{"formula": "rhombohedral ordered AgAsSe1.75S0.25", "sg": "R3m, no. 160", "xc": "SevenNet-l3i5 (machine-learned potential)", "heat of formation [eV/atom]": -0.07}
{"formula": "rhombohedral LiScS2", "sg": "R-3m, no. 166", "xc": "SCAN", "heat of formation [eV/atom]": -2.08}
{"formula": "rhombohedral ordered In0.5Al0.5P0.5As0.5", "sg": "R3m, no. 160", "xc": "MS2", "remark": "doubtful: it includes the strain energy of another functional's geometry", "heat of formation [eV/atom]": -0.40}
{"formula": "tetragonal CaSi2", "sg": "I4/mmm, no. 139", "xc": "PET-MAD-S 1.6 (machine-learned potential)", "heat of formation [eV/atom]": -0.13, "experiment": "CaSi2 (6-layer polytype, R-3m): formation enthalpy -113.4 kJ/mol (powder, 298 K, Knudsen effusion mass spectrometry and microbalance)"}